When Al substituting for Sn (site 2 of 2) in Zr2Sn3S10 (space group P-3m1) (1 in 9) is calculated with HSE06+D3(BJ), the calculated max. energy gap near E_F is 1.221 eV and the calculated energy gap between occupied and unoccupied states is 0.000 eV. We ran DD-PBE0 on monoclinic ClHIK (space group Pm, No. 6) and found that its calculated max. energy gap near E_F is 6.821 eV and its calculated energy gap between occupied and unoccupied states is 6.821 eV. We ran HISS on trigonal Ge₂Si₇Sn₃ (space group P3m1, No. 156) and found that its calculated max. energy gap near E_F is 0.960 eV and its calculated energy gap between occupied and unoccupied states is 0.960 eV. When rhombohedral Cr₂NiO₆Ti (space group R3, No. 146) is calculated with DD-r²SCANH, the calculated max. energy gap near E_F is 3.051 eV, the calculated energy gap between occupied and unoccupied states is 3.051 eV and the largest atomic spin magnetic moment is 2.908 Bohr magnetons. We ran HSE06 on MnGe2Cl6 (space group C2/m) and found that its calculated max. energy gap near E_F is 3.808 eV, its calculated energy gap between occupied and unoccupied states is 3.808 eV and its largest atomic spin magnetic moment is 4.564 Bohr magnetons. We ran HSE06 on cubic cadmium polonide (space group F4̄3m, No. 216) and found that its calculated max. energy gap near E_F is 0.260 eV and its calculated energy gap between occupied and unoccupied states is 0.260 eV. When a neutral O vacancy defect (next to 2 Cd, 2 Mg and 2 Zn) in orthorhombic CdMg₆O₈Zn (space group Cmmm, No. 65) (32 atoms per supercell) is calculated with TASK, the calculated max. energy gap near E_F is 2.347 eV and the calculated energy gap between occupied and unoccupied states is 2.347 eV. We ran PBEsol on orthorhombic barium magnesium fluoride (space group Cmc2₁, No. 36) and found that its calculated max. energy gap near E_F is 6.995 eV and its calculated energy gap between occupied and unoccupied states is 6.995 eV. When it is measured, the optical gap is 9.5 eV (absorption onset from transmission and excitation spectra). When a Ti dopant on a Bi site in cubic AlBa₂BiO₆ (space group Fm3̄m, No. 225) (1 in every 4 substituted) is calculated with PBEsol, the calculated max. energy gap near E_F is 0.973 eV and the calculated energy gap between occupied and unoccupied states is 0.000 eV. We ran PBEsol on Al substituting for Ge in ZrGeSiN4 (space group I212121) (1 in 4) (remark: doubtful: the moment doesn't fit the electron count, so bands are partly filled on this k-mesh) and found that its calculated max. energy gap near E_F is 2.570 eV and its calculated energy gap between occupied and unoccupied states is 0.000 eV. We ran HSE06 on Ti substituting for In (site 1 of 2) in In4Al3N7 (space group I-4m2) (12.5% Ti) and found that its calculated max. energy gap near E_F is 1.982 eV and its calculated energy gap between occupied and unoccupied states is 0.000 eV. We ran HSEsol on a neutral La vacancy defect in orthorhombic La₂O₅Zr (space group Cmcm, No. 63) (32 atoms per supercell) (remark: doubtful) and found that its calculated max. energy gap near E_F is 2.494 eV. We ran HSE06 on a W dopant on a Sn site in stannite silver zinc tin sulfide (1 in every 4 substituted) and found that its calculated max. energy gap near E_F is 0.231 eV, its calculated energy gap between occupied and unoccupied states is 0.231 eV, its total spin moment m_s of the cell is 2 Bohr magnetons and its largest atomic spin magnetic moment is 1.146 Bohr magnetons. When a Ge dopant on an As site in orthorhombic As₂Rb₂Sn (space group Ibam, No. 72) (1 in every 12 substituted) is calculated with DD-RSH-CAM, the calculated max. energy gap near E_F is 1.439 eV, the calculated energy gap between occupied and unoccupied states is 1.439 eV, the total spin moment m_s of the cell is 1 Bohr magnetons and the largest atomic spin magnetic moment is 0.353 Bohr magnetons. When a Se dopant on a F site in tetragonal potassium tetrafluorobromate (space group I4/mcm, No. 140) (1 in every 16 substituted) is calculated with LDA (remark: doubtful), the calculated max. energy gap near E_F is 2.150 eV. When a Te dopant on a Se site (site 4 of 7) in trigonal HfSSe₇Sn₃ (space group P3m1, No. 156) (1 in every 21 substituted) is calculated with HSE06+D3(BJ), the calculated max. energy gap near E_F is 1.042 eV and the calculated energy gap between occupied and unoccupied states is 1.042 eV. When an As dopant on a P site (site 1 of 2) in orthorhombic Al₂In₂NP₃ (space group Pmm2, No. 25) (1 in every 12 substituted) is calculated with HSE06, the calculated max. energy gap near E_F is 0.781 eV and the calculated energy gap between occupied and unoccupied states is 0.781 eV. When a neutral Zn antisite on the S site in monoclinic H₂O₅SZn (space group C2/c, No. 15) (36 atoms per supercell) is calculated with HSE06, the calculated max. energy gap near E_F is 2.905 eV, the calculated energy gap between occupied and unoccupied states is 2.582 eV, the total spin moment m_s of the cell is 4 Bohr magnetons and the largest atomic spin magnetic moment is 0.774 Bohr magnetons. When a neutral Zn vacancy defect (6-fold site) in monoclinic MgO₈Sn₂Zn₃ (space group C2/m, No. 12) (28 atoms per supercell) is calculated with r²SCAN+D3(BJ)-ATM, the calculated max. energy gap near E_F is 1.941 eV and the calculated energy gap between occupied and unoccupied states is 0.000 eV. We ran PBEsol on a neutral C vacancy defect (site 1 of 4) in orthorhombic C₆Si₅Sn (space group Pmm2, No. 25) (72 atoms per supercell) and found that its calculated max. energy gap near E_F is 0.815 eV and its calculated energy gap between occupied and unoccupied states is 0.000 eV. We ran BEEF-vdW on a Ge dopant on a Si site (site 5 of 5) in 15R-silicon carbide (1 in every 35 substituted) and found that its calculated max. energy gap near E_F is 2.180 eV and its calculated energy gap between occupied and unoccupied states is 2.180 eV. Experiment gives undoped SiC (15R, R3m) a band gap of 3.0 eV (indirect). When triclinic C₁₆Ge₂K₆N₁₈Pt₃ (space group P1, No. 1) (dopants on nearby sites) is calculated with DSH, the calculated max. energy gap near E_F is 6.175 eV and the calculated energy gap between occupied and unoccupied states is 6.175 eV. When Se substituting for S (site 3 of 5) in a sheet of Hf3Ti2S10 (1 in 20) is calculated with HISS, the calculated max. energy gap near E_F is 1.790 eV and the calculated energy gap between occupied and unoccupied states is 1.790 eV. When a neutral Se antisite on the Sn site (next to 6 Se) in trigonal Hf₂S₃Se₅Sn₂ (space group P3m1, No. 156) (36 atoms per supercell) is calculated with HSE06+D3(BJ), the calculated max. energy gap near E_F is 1.141 eV and the calculated energy gap between occupied and unoccupied states is 1.141 eV. When a neutral P antisite on the Ga site (site 2 of 6) in trigonal As₂Ga₃P (space group P3m1, No. 156) (36 atoms per supercell) is calculated with B1WC, the calculated max. energy gap near E_F is 0.736 eV and the calculated energy gap between occupied and unoccupied states is 0.736 eV. When a Hf dopant on a vanadium site in orthorhombic scandium vanadate (space group Cmcm, No. 63) (1 in every 6 substituted) is calculated with HSE06, the calculated max. energy gap near E_F is 3.534 eV, the calculated energy gap between occupied and unoccupied states is 0.493 eV, the total spin moment m_s of the cell is 1 Bohr magnetons and the largest atomic spin magnetic moment is 0.394 Bohr magnetons. In the lab, undoped ScVO4 (I41/amd) shows an optical gap of 3.49 eV (77 K, lowest band of the luminescence excitation spectrum). We ran HSE06 on triclinic Ge₈S₃SeTe₄ (space group P1, No. 1) and found that its calculated max. energy gap near E_F is 0.683 eV and its calculated energy gap between occupied and unoccupied states is 0.683 eV. We ran HSE06 on Mn substituting for Cu in Cu2CdGeS3Te (space group Cm) (1 in 8) (remark: doubtful: the moment doesn't fit the electron count, so bands are partly filled on this k-mesh) and found that its calculated max. energy gap near E_F is 0.960 eV, its calculated energy gap between occupied and unoccupied states is 0.000 eV, its total spin moment m_s of the cell is 4.75 Bohr magnetons and its largest atomic spin magnetic moment is 4.370 Bohr magnetons. We ran DD-r²SCANH on rhombohedral CaCl₆Na₂Pb (space group R3, No. 146) and found that its calculated max. energy gap near E_F is 7.048 eV and its calculated energy gap between occupied and unoccupied states is 7.048 eV. When rhombohedral Ba₃O₉Sc₄ (space group R3̄m, No. 166) is calculated with HSE06, the calculated max. energy gap near E_F is 4.966 eV and the calculated energy gap between occupied and unoccupied states is 4.966 eV. We ran r2SCAN on a Ga dopant on a Ge site (site 6 of 7) in monoclinic Ge₇S₂Se₂Te₃ (space group Cm, No. 8) (1 in every 28 substituted) and found that its calculated max. energy gap near E_F is 0.212 eV and its calculated energy gap between occupied and unoccupied states is 0.000 eV. We ran HLE16 on a neutral Zr interstitial in Zr2Sn2S7Se (space group Pm) (24-atom cell) and found that its calculated max. energy gap near E_F is 0.345 eV and its calculated energy gap between occupied and unoccupied states is 0.000 eV.